Crystal & Space group & Method & Remark & Formation energy per atom [eV atom⁻¹] & experimental value \\
\hline
SrGa2Al2 & Imm2, #44 & LDA & doubtful: it includes the strain energy of another functional's geometry & -0.34 & - \\
Zr3C2 & P63/mmc & LDA & doubtful: it includes the strain energy of another functional's geometry & -0.75 & - \\
NbTi4N5 & R-3m, #166 & AM05 & doubtful: it includes the strain energy of another functional's geometry & -1.91 & - \\
PrFe2GaSn & I4mm, #107 & LDA & - & -0.24 & - \\
BaNa2S2 & P-3m1 & MACE-MPA-0 (machine-learned potential) & - & -1.48 & - \\
cubic SrMoO3 & Pm-3m & PBE & - & -2.40 & formation enthalpy = -2.65 eV/atom (298 K) \\
Ru2BSb & P21 & r2SCAN & doubtful: it includes the strain energy of another functional's geometry & 0.17 & - \\
IrPt3GeSi3 & Pm, #6 & r2SCAN & doubtful: it includes the strain energy of another functional's geometry & -0.67 & - \\
Fe2PtCo & Pmmm & r2SCAN & doubtful: it includes the strain energy of another functional's geometry & -0.15 & - \\
Pt2NiAg2Cu7 & Pmmm, #47 & PBE & - & 0.01 & - \\
HGaO2 & Pa-3, #205 & LDA & doubtful: it includes the strain energy of another functional's geometry & -1.81 & HGaO2 (Pnma): formation enthalpy = -705.1 kJ/mol (powder, from solubility measurements and heat-capacity entropy) \\
TiSiTaC3 & C222_1, #20 & PW91 & doubtful: it includes the strain energy of another functional's geometry & -0.03 & - \\